First-principles data

compound & space group & system & theory & result & experiment \\
\hline
TiSiC₂ & #186 & - & DFT (PBEsol) & a-axis length 3.174 angstrom; lattice constant c 10.65 angstrom & - \\
zincblende cadmium monosulfide & - & P substituting for S, 1 in every 16 substituted & DFT (PBEsol) & a-axis length 5.833 angstrom; mean dopant-site bond length (CN = 4) 2.480 angstrom; per-atom volume change ΔV/V_0 0.046 % & - \\
ferroelectric lithium metaniobate & #161 & Mg substituting for Li, 1 in every 8 substituted & DFT (PBE) & a-axis length 5.197 angstrom; lattice constant c 14.02 angstrom; mean dopant-site bond length (CN = 6) 2.121 angstrom; per-atom volume change ΔV/V_0 0.559 % & - \\
CuPt-ordered Ga₀.₅Al₀.₅As & - & Cd substituting for Ga, 1 in every 7 substituted & DFT (PBEsol) & a-axis length 4.020 angstrom; lattice constant c 19.82 angstrom; mean dopant-site bond length (CN = 4) 2.592 angstrom; per-atom volume change ΔV/V_0 1.273 % & - \\
In2GaAlSb4 & P3m1 & Pb substituting for In (site 2 of 2), 1 in 8 & DFT (PBE) & a-axis length 4.551 angstrom; lattice constant c 15.01 angstrom; mean dopant-site bond length (CN = 4) 2.959 angstrom; per-atom volume change ΔV/V_0 1.080 % & - \\
Ta₃CN₂ & #8 & - & DFT (PBE) & a-axis length 5.216 angstrom; b lattice parameter 9.221 angstrom; lattice constant c 2.935 angstrom & - \\
BiSb₃Se₃Te₃ & #8 & P substituting for Te (site 3 of 3), 1 in every 9 substituted & r2SCAN+D3(BJ) & a-axis length 7.177 angstrom; b lattice parameter 4.147 angstrom; lattice constant c 20.10 angstrom; mean dopant-site bond length (CN = 3) 2.617 angstrom; per-atom volume change ΔV/V_0 -2.034 % & - \\
chalcopyrite ZnGeP2 & I-42d & Si substituting for Ge, 1 in 8 & DFT (LDA) & a-axis length 5.381 angstrom; lattice constant c 10.59 angstrom; mean dopant-site bond length (CN = 4) 2.256 angstrom; per-atom volume change ΔV/V_0 -0.571 % & - \\
WMoS₂Se₂ & #187 & N substituting for S, 1 in every 8 substituted & PBE+D3(BJ) & a-axis length 3.197 angstrom; lattice constant c 12.40 angstrom; mean dopant-site bond length (CN = 3) 2.026 angstrom; per-atom volume change ΔV/V_0 -1.295 % & - \\
SnGeBr₂I₂ & #10 & Bi substituting for Sn, 1 in every 4 substituted & rVV10 & a-axis length 6.547 angstrom; b lattice parameter 4.290 angstrom; lattice constant c 7.654 angstrom; mean dopant-site bond length (CN = 6) 3.193 angstrom; per-atom volume change ΔV/V_0 0.573 % & - \\
γ-magnesium silver antimonide & - & Ge substituting for Sb, 1 in every 8 substituted & DFT (r2SCAN) & a-axis length 6.461 angstrom; mean dopant-site bond length (CN = 4) 2.709 angstrom; per-atom volume change ΔV/V_0 -2.098 % & - \\
zincblende Sn₀.₅Ge₀.₅ & - & - & DFT (PBE) & a-axis length 6.215 angstrom; calculated density 5.295 g/cm^3; mean NN distance 2.691 angstrom; d_min (non-H atoms only) 2.691 angstrom & - \\
ordered Hf₀.₅Zr₀.₅O₂ & #7 & - & DFT (r2SCAN) & a-axis length 5.125 angstrom; b lattice parameter 5.194 angstrom; lattice constant c 5.299 angstrom; conventional-cell β 99.41 degrees & - \\
titanium vanadium silicide TiVSi₄ & #13 & - & DFT (PBE) & a-axis length 4.695 angstrom; b lattice parameter 8.450 angstrom; lattice constant c 4.697 angstrom; calculated density 4.344 g/cm^3; mean NN distance 2.489 angstrom; conventional-cell β 120.0 degrees & - \\
dreyerite (bismuth vanadium tetraoxide) & - & - & DFT (PBE) & a-axis length 7.398 angstrom; lattice constant c 6.480 angstrom; calculated density 6.066 g/cm^3; mean NN distance 1.845 angstrom; separation of the closest pair of atoms 1.730 angstrom & a = 7.305, c = 6.463 Å (300 K, synchrotron powder XRD), density 6.25 g/cm³ (dreyerite, X-ray) \\
AlZn intermetallic & #187 & - & DFT (PBEsol) & a-axis length 2.794 angstrom; lattice constant c 4.572 angstrom & - \\